Simulation summary

At the r2SCAN+rVV10 level, a sheet of ordered AlTe$_{0.5}$Se$_{0.5}$ [R3m] (1-layer-thick film) (remark: doubtful) shows an ionization potential of 5.45 eV. At the HSE06@PBE level, ZnS (zinc sulfide) [Cm] shows a calculated widest DOS gap near the Fermi level E$_F$ of 3.191 eV and a calculated energy separation between the highest filled and lowest empty states of 3.191 eV. In experiments on ZnS (F-43m), the band gap is 3.7 eV (295 K, optical transmission).